We ran DFT-r2SCAN on GaBAl₄N₆ (Cm) and found that its volume is 9.7 Å³/atom.
We ran rMS-RPBEl on Ru₂ZrN (Cmmm) and found that its density of states within about 0.2 eV of the Fermi level is 0.646 states/eV per atom.
We ran DFT-PBEsol on ZrHf₃C₄ (Pmmm) and found that its density is 11.34 g/cm³, its mean distance to the nearest neighbour is 2.306 Å, its lattice constant a is 3.269 Å, its lattice constant b is 4.623 Å, its lattice constant c is 6.537 Å and its mean distance from the Hf site to its 6 nearest neighbours is 2.309 Å.
When Sr₆Sb₂AsBr₃ (C2/m) is calculated with r2SCAN+D3(BJ) (remark: doubtful), the mean electron mass is 0.29 m_e.
When Cd₂Zn₃SSe₄ (R3m) (biaxially strained by -1.5% in the (112̄0) plane) is calculated with HISS, the volume is 23.9 Å³/atom.
When Sc₃Bi₂Se (C2/m) is calculated with DFT-r2SCAN, the density of states within about 0.4 eV of the Fermi level is 0.442 states/eV per atom.
When LaCuZnGa₂ (I4̄m2) is calculated with PBEsol+SOC, the density of states within about 0.2 eV of the Fermi level is 0.407 states/eV per atom.
When WMn₂Pt (P4/mmm) (uniaxial [110] strain of -0.8%) is calculated with DFT-PBEsol (remark: without LO-TO splitting), the top optical phonon is 269 cm-1.
We ran DFT-r2SCAN on CdMg3ZnSTe4 (Cm) and found that its mean electron mass is 0.20 m_e.
We ran DFT-PBEsol on CsAgAsCl₆ (C2) (uniaxial [001] strain of -0.5%) and found that its volume is 32.5 Å³/atom.
We ran HSE03 on RhCuAl₄ (P3m1) and found that its computed band gap is 0.00 eV.
When rubidium sulphide (Rb₂S) (P4₂/mnm) is calculated with DFT-HSE06, the volume is 47.5 Å³/atom. Experiment gives Rb2S (Fm-3m) a volume of 37.31 Å³/atom (diffraction).
We ran PET-OMAD-S+D3(BJ) (machine-learned potential) on TiSn₂S₃Se₃ (P3m1) and found that its bulk modulus is 47 GPa.
When chalcopyrite silver gallium diselenide is calculated with B3LYP, the volume is 26.5 Å³/atom. When AgGaSe2 (I-42d) is measured, the volume is 24.26 Å³/atom (diffraction).
When TaCu₂Al₃ (P4mm) is calculated with MS-B86bl, the density of states within about 0.2 eV of the Fermi level is 0.453 states/eV per atom.
When Sr₃CaBr₈ (I4/mmm) (uniaxial [001] strain of +3%) is calculated with WC (remark: without LO-TO splitting), the top optical phonon is 167 cm-1.
We ran PET-MAD-S 1.6+D3(BJ) (machine-learned potential) on Al₅As₃Sb₂ (R3m) and found that its energy of formation is -0.41 eV/atom.
When Ca₂Cu₂PAs (P6̄m2) is calculated with LDA (VWN), the density of states within about 0.2 eV of the Fermi level is 0.163 states/eV per atom.
When CdPSeTe₂ (C2/m) is calculated with PBEsol+D3(BJ), the mean electron mass is 0.21 m_e.
We ran DFT-HSE06 on magnesium metavanadate (MgV₂O₆) (C2/m) and found that its lattice constant a is 9.934 Å, its lattice constant b is 3.495 Å, its lattice constant c is 6.937 Å, its density is 3.098 g/cm³, its mean distance to the nearest neighbour is 1.722 Å and its β of the conventional cell is 98.56 °. Measurements on MgV2O6 (C2/m) find a = 9.28, b = 3.501, c = 6.731 Å (powder, X-ray diffraction, on the paper's own axes).
When lead tetroxide (Pb₃O₄) (Pbam) (uniaxial [010] strain of +1.5%) is calculated with PET-OMat-S (machine-learned potential), the volume is 18.0 Å³/atom. In the lab, unstrained Pb3O4 (P42/mbc) shows a volume of 18.20 Å³/atom (293 K, diffraction).
When Ta₂WSnSe₈ (P3m1) is calculated with DFT-HSE06, the density of states within about 0.4 eV of the Fermi level is 0.344 states/eV per atom.
We ran DFT-HSE06 on Ag₂GaAlO₄ (P3̄m1) and found that its computed smallest direct gap is 3.823 eV.
We ran DFT-r2SCAN on cadmium cyanamide (CdCN₂) (R3̄m) (biaxially strained by +0.5% in the (0001) plane) and found that its energy relative to the unstrained cell is 0.281 meV/atom and its mean in-plane stress, positive in tension is 0.671 GPa.
We ran CHGNet 0.3.0 (machine-learned potential) on Cu3Au-type VPt₃ (uniaxial [001] strain of -3%) and found that its lowest optical phonon at the zone centre (negative if imaginary) is 43.08 cm⁻¹.
We ran AM05 on AlB2-type calcium disilicide and found that its density of states within about 0.4 eV of the Fermi level is 0.489 states/eV per atom.
When NbZr2C (Cmcm) (+1% biaxial strain in the (010) plane) is calculated with DFT-HSE06, the volume is 16.8 Å³/atom.
We ran OFR2 on WPt5 (P-62m) (at 4.5 GPa) and found that its density of states within about 0.2 eV of the Fermi level is 1.059 states/eV per atom.
We ran PET-MAD-S 1.6 (machine-learned potential) on Na₂BeGeSeS₃ (P1) and found that its energy of formation is -1.03 eV/atom.
When HfCuNiAl (P6₃mc) is calculated with AM05, the volume is 14.4 Å³/atom.
We ran DFT-r2SCAN on Sr3TaVO8 (R3m) (on the lattice of Sr3VAsO8) (remark: without LO-TO splitting) and found that its top optical phonon is 963 cm-1.
When La4Au3Ge (Pmm2) is calculated with DFT-r2SCAN, the computed band gap is 0.00 eV.